Simulation summary

## ThCr2Si2-type Co<sub>2</sub>LaSi<sub>2</sub>
HSE06 hybrid DFT results
V/N: 16 Å³ per atom
observed: volume 16.27 Å³/atom (diffraction)

## HfZrCO in P4/mmm
DFT-LDA results
V/N: 12 Å³ per atom

## PbLi<sub>2</sub>GeSe<sub>4</sub> in No. 121
DFT (PBEsol) results
V/N: 23 Å³ per atom

## Ru<sub>2</sub>Mg<sub>2</sub>P in No. 127
TM results
V/N: 16 Å³ per atom

## SnCd<sub>3</sub>Se<sub>4</sub> in No. 121
DFT (PBEsol) results
V/N: 30 Å³ per atom

## AlSc<sub>3</sub>C in No. 194
HSE12 results
V/N: 19 Å³ per atom

## BiSbSTe2 in Cm, -1% uniaxial strain along [010]
rVV10 results
V/N: 32 Å³ per atom

## MgCd4O5 in I-4
HSE06 hybrid DFT results
V/N: 15 Å³ per atom

## AlIn<sub>4</sub>PAs<sub>4</sub> in No. 44
DFT (PBEsol) results
V/N: 26 Å³ per atom

## magnesium metasilicate post-perovskite in No. 63, uniaxial [010] strain of -1%
rigid-ion Morse (force field) results
V/N: 9 Å³ per atom
observed: unstrained MgSiO3 (Pbca): volume 10.41 Å³/atom (diffraction)

## half-Heusler CoZrAs, (001) biaxial strain, ε = -1.2%
DFT (PBEsol) results
V/N: 16 Å³ per atom

## CaSrS<sub>4</sub> in No. 13
r2SCAN+rVV10 results
V/N: 24 Å³ per atom

## Zr3C in Immm
DFT (PBEsol) results
V/N: 19 Å³ per atom

## bismuth oxytelluride (Bi<sub>2</sub>O<sub>2</sub>Te) in No. 139
rMS-RPBEl results
V/N: 21 Å³ per atom

## CoSnSi in F-43m
DFT-LDA results
V/N: 15 Å³ per atom

## Ni<sub>2</sub>KSe<sub>2</sub> in No. 139
HSE06 hybrid DFT results
remark: doubtful: it relaxed to a cell whose proportions differ from the given one's by over 8%
V/N: 21 Å³ per atom
observed: volume 20.49 Å³/atom (diffraction)

## InPdNiSc in No. 216
HSE06 hybrid DFT results
V/N: 16 Å³ per atom

## InCu<sub>2</sub>BS<sub>4</sub> in No. 82
DFT (PBEsol) results
V/N: 17 Å³ per atom

## HfBaN<sub>2</sub> in No. 129
PET-OMAD-S (machine-learned potential) results
V/N: 18 Å³ per atom

## Pd<sub>2</sub>ScMg<sub>2</sub> in No. 12
HSE12 results
V/N: 18 Å³ per atom

## BiLi<sub>4</sub>K<sub>2</sub>Sb in No. 25
DFT (PBEsol) results
V/N: 28 Å³ per atom

## Rh<sub>2</sub>LiGe in No. 71
DFT-LDA results
V/N: 12 Å³ per atom

## AlBN2 in P-4m2, -0.75% biaxial strain in the (110) plane
DFT-LDA results
V/N: 8 Å³ per atom

## ScY<sub>2</sub>Al in No. 123
DFT (PBEsol) results
V/N: 25 Å³ per atom